{"compound": "half-Heusler NbCoSb", "space_group": "F-43m", "method": "DFT (PBEsol)", "lattice constant a [Å]": 5.899, "density ρ [g/cm^3]": 8.853, "average nearest-neighbor distance [Å]": 2.554, "minimum first-shell distance around Co [Å]": 2.554, "maximum first-shell Co–neighbour separation r_max [Å]": 2.554, "measured": "a = 5.897 Å (half-Heusler, JCPDS reference card, X-ray diffraction), density 8.844 g/cm³ (half-Heusler, polycrystal, from lattice constant, hot pressed at 900 C, X-ray density)"}
{"compound": "A15 trichromium silicide", "system": "P = 16 GPa", "method": "DFT (PBE)", "lattice constant a [Å]": 4.433, "density ρ [g/cm^3]": 7.017, "average nearest-neighbor distance [Å]": 2.282, "minimum first-shell distance around Si [Å]": 2.478, "maximum first-shell Si–neighbour separation r_max [Å]": 2.478, "(V − V0)/V0 [%]": -5.566, "measured": "Cr3Si (A15, Pm-3n) at ambient pressure: a = 4.555 Å; Cr3Si (Pm-3n) at ambient pressure: density 6.45 g/cm³"}
{"compound": "Co3Cu4", "space_group": "R-3m", "system": "biaxially strained by +3% in the (0001) plane", "method": "DFT (PBEsol)", "lattice constant a [Å]": 2.541, "c-axis length [Å]": 42.72, "density ρ [g/cm^3]": 8.986, "average nearest-neighbor distance [Å]": 2.503, "minimum first-shell distance around Co [Å]": 2.501, "maximum first-shell Co–neighbour separation r_max [Å]": 2.541}
{"compound": "LaMn4Al8", "space_group": "I4/mmm", "method": "DFT (PBE)", "lattice constant a [Å]": 8.981, "c-axis length [Å]": 5.076, "measured": "a = 9.02, c = 5.16 Å (ThMn12 type)"}
{"compound": "SnBi2Te4", "space_group": "I-4m2", "system": "uniaxial [001] strain of +1%", "method": "DFT (PBE)", "lattice constant a [Å]": 6.320, "c-axis length [Å]": 12.70, "density ρ [g/cm^3]": 6.854, "average nearest-neighbor distance [Å]": 3.157, "minimum first-shell distance around Bi [Å]": 3.152, "maximum first-shell Bi–neighbour separation r_max [Å]": 3.163, "measured": "unstrained SnBi2Te4 (trigonal, R-3m): density 7.49 g/cm³ (calculated from lattice parameters)"}
{"compound": "elemental selenium (Se)", "space_group": "C2/m", "method": "r²SCAN+D3(BJ)", "lattice constant a [Å]": 6.847, "b [Å]": 3.785, "c-axis length [Å]": 5.192, "density ρ [g/cm^3]": 5.851, "average nearest-neighbor distance [Å]": 2.636, "∠(a, c) of the conventional cell [deg]": 92.18, "measured": "Se (gray (metallic), hexagonal, P3121): density 4.81 g/cm³ (293 K)"}
{"compound": "orthorhombic lanthanum scandium oxide", "method": "DFT (PBEsol)", "lattice constant a [Å]": 5.773, "b [Å]": 8.047, "c-axis length [Å]": 5.642, "density ρ [g/cm^3]": 5.875, "average nearest-neighbor distance [Å]": 2.147, "minimum first-shell distance around Sc [Å]": 2.089, "measured": "a = 5.791, b = 8.095, c = 5.68 Å (diffraction, on the paper's own axes), density 5.786 g/cm³ (perovskite, from unit-cell volume)"}
{"compound": "ordered ZnSe0.5Te0.5", "space_group": "R3m", "system": "uniaxial [0001] strain of +3%", "method": "r2SCAN meta-GGA", "lattice constant a [Å]": 4.141, "c-axis length [Å]": 21.01, "density ρ [g/cm^3]": 5.388, "average nearest-neighbor distance [Å]": 2.523, "minimum first-shell distance around Se [Å]": 2.483, "maximum first-shell Se–neighbour separation r_max [Å]": 2.522}
{"compound": "ordered Mg0.5Zn0.5Te", "space_group": "P3m1", "system": "biaxially strained by +1.5% in the (11-20) plane", "method": "DFT (PBEsol)", "lattice constant a [Å]": 4.436, "c-axis length [Å]": 7.412, "density ρ [g/cm^3]": 4.599, "average nearest-neighbor distance [Å]": 2.686, "minimum first-shell distance around Zn [Å]": 2.655, "maximum first-shell Zn–neighbour separation r_max [Å]": 2.700}
{"compound": "ordered GeS0.5Se0.5", "space_group": "P2_1/m", "system": "uniaxial [010] strain of -1.5%", "method": "rev-vdW-DF2", "lattice constant a [Å]": 4.420, "b [Å]": 3.731, "c-axis length [Å]": 10.75, "density ρ [g/cm^3]": 4.802, "average nearest-neighbor distance [Å]": 2.492, "minimum first-shell distance around Se [Å]": 2.572}
{"compound": "EuAu3Ge", "space_group": "P4/nmm", "method": "PBE+U", "lattice constant a [Å]": 6.396, "c-axis length [Å]": 5.523}
{"compound": "Li2Sr4Mn3P6", "space_group": "Cmcm", "method": "DFT (PBE)", "lattice constant a [Å]": 4.255, "b [Å]": 18.83, "c-axis length [Å]": 15.88}
{"compound": "EuPt6Ga2Al4", "space_group": "Immm", "method": "PBE+U", "lattice constant a [Å]": 5.491, "b [Å]": 8.454, "c-axis length [Å]": 9.474}
{"compound": "beta-Fe2PO5", "space_group": "I4_1/amd", "method": "DFT (PBEsol)", "lattice constant a [Å]": 5.335, "c-axis length [Å]": 12.44, "density ρ [g/cm^3]": 4.177, "average nearest-neighbor distance [Å]": 1.730, "minimum first-shell distance around P [Å]": 1.539, "maximum first-shell P–neighbour separation r_max [Å]": 1.539, "measured": "a = 5.342, c = 12.485 Å (17 K, diffraction); Fe2PO5 (Pnma): density 4.18 g/cm³ (single crystal, direct density measurement)"}
{"compound": "CoNiCu", "space_group": "Imm2", "method": "DFT (PBEsol)", "lattice constant a [Å]": 2.462, "b [Å]": 3.517, "c-axis length [Å]": 7.411, "density ρ [g/cm^3]": 9.373, "average nearest-neighbor distance [Å]": 2.450}
{"compound": "Cu3PSb", "space_group": "P-6m2", "method": "DFT (PBEsol)", "lattice constant a [Å]": 3.988, "c-axis length [Å]": 6.692, "density ρ [g/cm^3]": 6.185, "average nearest-neighbor distance [Å]": 2.269, "minimum first-shell distance around P [Å]": 2.149, "maximum first-shell P–neighbour separation r_max [Å]": 2.303}
{"compound": "Ge2SiN4", "space_group": "P21/m", "system": "+1% biaxial strain in the (001) plane", "method": "DFT-LDA", "lattice constant a [Å]": 7.912, "b [Å]": 3.035, "c-axis length [Å]": 7.838, "density ρ [g/cm^3]": 4.673, "average nearest-neighbor distance [Å]": 1.774, "minimum first-shell distance around N [Å]": 1.723}
{"compound": "Ca3La3Sn2", "space_group": "Pmmm", "method": "DFT (PBEsol)", "lattice constant a [Å]": 4.904, "b [Å]": 4.963, "c-axis length [Å]": 10.06, "density ρ [g/cm^3]": 5.253, "average nearest-neighbor distance [Å]": 3.473}
{"compound": "Ru4Co3", "space_group": "R3", "system": "P = 10 GPa", "method": "DFT (PBE)", "lattice constant a [Å]": 6.808, "c-axis length [Å]": 6.282, "density ρ [g/cm^3]": 11.48, "average nearest-neighbor distance [Å]": 2.513}
{"compound": "CdMn2Te3", "space_group": "P3m1", "system": "+2% uniaxial strain along [0001]", "method": "DFT (PBE)", "lattice constant a [Å]": 4.160, "c-axis length [Å]": 20.56, "density ρ [g/cm^3]": 6.524, "average nearest-neighbor distance [Å]": 2.926, "minimum first-shell distance around Cd [Å]": 3.032, "maximum first-shell Cd–neighbour separation r_max [Å]": 3.104}
{"compound": "ordered Ti0.5Hf0.5O2", "space_group": "F-43m", "method": "DFT (PBEsol)", "lattice constant a [Å]": 8.623, "density ρ [g/cm^3]": 3.008, "average nearest-neighbor distance [Å]": 1.825, "minimum first-shell distance around Hf [Å]": 1.930, "maximum first-shell Hf–neighbour separation r_max [Å]": 1.930, "measured": "Ti0.5Hf0.5O2 (Pbcn): density 7.21 g/cm³"}
{"compound": "ordered Zr0.5Ti0.5Si", "space_group": "Pmn2_1", "system": "uniaxial [001] strain of -3%", "method": "DFT (PBEsol)", "lattice constant a [Å]": 3.721, "b [Å]": 6.760, "c-axis length [Å]": 4.986, "density ρ [g/cm^3]": 5.170, "average nearest-neighbor distance [Å]": 2.508, "minimum first-shell distance around Zr [Å]": 2.634}
{"compound": "ordered GaAs0.75P0.25", "space_group": "Cm", "system": "biaxially strained by -3% in the (001) plane", "method": "DFT (PBEsol)", "lattice constant a [Å]": 14.26, "b [Å]": 3.834, "c-axis length [Å]": 6.887, "density ρ [g/cm^3]": 5.251, "average nearest-neighbor distance [Å]": 2.373, "minimum first-shell distance around Ga [Å]": 2.347}
{"compound": "C54 titanium disilicide", "space_group": "Fddd", "system": "P = 6 GPa", "method": "r2SCAN meta-GGA", "lattice constant a [Å]": 4.722, "b [Å]": 8.114, "c-axis length [Å]": 8.437, "density ρ [g/cm^3]": 4.276, "average nearest-neighbor distance [Å]": 2.502, "minimum first-shell distance around Si [Å]": 2.494, "measured": "TiSi2 (Fddd): a = 4.8, b = 8.27, c = 8.55 Å (quoted from Rosenkranz and Frommeyer, on the paper's own axes); TiSi2 (Fddd) at ambient pressure: density 4.07 g/cm³"}